Computed values

Calculations on F6NaRhSr (#149) with vdW-DF-C09 yield a calculated largest energy gap near the Fermi level of 2.113 eV and a calculated energy separation between the highest filled and lowest empty states of 2.113 eV.

With optB88-vdW, we obtain for B3N6NaSr4 (#229) a calculated largest energy gap near the Fermi level of 2.008 eV and a calculated energy separation between the highest filled and lowest empty states of 2.008 eV.

With PBEsol, we obtain for Cd replacing In (Cd_In) in BiBr6InK2 (#146) (1 out of 4) a calculated largest energy gap near the Fermi level of 0.695 eV and a calculated energy separation between the highest filled and lowest empty states of 0.000 eV.

Calculations on Ga replacing Ge (Ga_Ge) in kesterite Cu2GeS4Zn (1 out of 4) with HSE06 yield a calculated largest energy gap near the Fermi level of 1.905 eV and a calculated energy separation between the highest filled and lowest empty states of 0.000 eV. When undoped Cu2GeS4Zn (I-4) is measured, the band gap is 2.11 eV (10 K, optical transmission).

Calculations on Ba replacing Sr (Ba_Sr) in tetragonal MoO4Sr (1 out of 8) with HSE06 yield a calculated largest energy gap near the Fermi level of 5.277 eV and a calculated energy separation between the highest filled and lowest empty states of 5.277 eV.

With RS-DDH, we obtain for Sb replacing Te (Sb_Te) in KTe (#194) (1 out of 16) (remark: doubtful) a calculated largest energy gap near the Fermi level of 1.277 eV and a calculated energy separation between the highest filled and lowest empty states of 1.277 eV.

With r2SCAN, we obtain for a neutral F self-interstitial (F_i) in B3Be3F4NaO9Sr3 (#160) (46-atom supercell) a calculated largest energy gap near the Fermi level of 5.611 eV and a calculated energy separation between the highest filled and lowest empty states of 0.196 eV.

With HSE06, we obtain for Zn replacing Au (Zn_Au) in a sheet of Au2BrI (doped with 25% zinc) a calculated largest energy gap near the Fermi level of 0.712 eV and a calculated energy separation between the highest filled and lowest empty states of 0.000 eV.

With PBE0, we obtain for Ag2F6Mn (#12) a calculated largest energy gap near the Fermi level of 3.473 eV, a calculated energy separation between the highest filled and lowest empty states of 3.473 eV and a maximum local spin moment of 2.738 μB.

With r²SCAN+D3(BJ), we obtain for CsGaH4 (#62) a calculated largest energy gap near the Fermi level of 5.460 eV and a calculated energy separation between the highest filled and lowest empty states of 5.460 eV.

Calculations on Cl replacing F (Cl_F) (next to 6 K) in F3FrK2 (#164) (doped with 3.7% chlorine) with HSE06 yield a calculated largest energy gap near the Fermi level of 6.497 eV and a calculated energy separation between the highest filled and lowest empty states of 6.497 eV.

Calculations on In replacing Mg (In_Mg) in Al2MgO4 spinel (#227) (1 out of 8) with HISS yield a calculated largest energy gap near the Fermi level of 5.777 eV, a calculated energy separation between the highest filled and lowest empty states of 1.343 eV, a total spin magnetic moment of the cell of 1 μB and a maximum local spin moment of 0.170 μB.

Calculations on Sb replacing Te (Sb_Te) (site 2 of 2) in Ag2BaTe2 (#62) (1 out of 16) with r²SCAN+D3(BJ)+SOC yield a calculated largest energy gap near the Fermi level of 0.880 eV and a calculated energy separation between the highest filled and lowest empty states of 0.000 eV.

Calculations on C replacing O (C_O) in gamma-Ni2O4Si (doped with 3.12% carbon) with HSE06 (remark: doubtful) yield a calculated largest energy gap near the Fermi level of 2.694 eV, a calculated energy separation between the highest filled and lowest empty states of 2.694 eV, a total spin magnetic moment of the cell of 30 μB and a maximum local spin moment of 1.716 μB.

With HSE06@PBE, we obtain for Br replacing I (Br_I) (4-fold site) in BaI2 (#157) (1 out of 18) a calculated largest energy gap near the Fermi level of 3.927 eV and a calculated energy separation between the highest filled and lowest empty states of 3.927 eV.

Calculations on Ga4P3As (P2221) with rMGGAC yield a calculated largest energy gap near the Fermi level of 2.109 eV and a calculated energy separation between the highest filled and lowest empty states of 2.109 eV. Measurements on GaP0.75As0.25 (alloy, F-43m) find a band gap of 2.12 eV (300 K, indirect, single-crystal epitaxial film, optical measurement).